Simulation summary

As measured, AlGa3N4 (alloy, P63mc) has a band gap of 3.95 eV (film, 106 nm, 300 K, spectroscopic ellipsometry). Within GW (G0W0 from PBE), orthorhombic AlGa$_{3}$N$_{4}$ (space group No. 38) is found to have a theoretical minimum direct energy gap of 3.369 eV.